Q: What does vdW-DF-cx give for SnSe (space group I4/m) (at 3 GPa)?
A: The calculated band gap is 0.37 eV.
In the lab, SnSe (orthorhombic GeS type, Pnma) at ambient pressure shows a band gap of 0.9 eV.

Task: estimate the r2SCAN+D3(BJ) result for MoS2Se2V (space group R3m) ((0001)-plane biaxial strain: -2.4%).
Answer: volume 18.2 Å³/atom

Task: estimate the r2SCAN+rVV10 result for O1-nickel(IV) oxide (+1.6% strain along the [1-100] axis, no transverse cell relaxation) (remark: doubtful).
Answer: hole mass (harmonic mean over directions) 3.194 m_e

Q: What does mBEEF give for CaFO (space group C2/m) ((001)-plane biaxial strain: +2.4%) (remark: doubtful)?
A: The hole mass (harmonic mean over directions) is 7.472 m_e.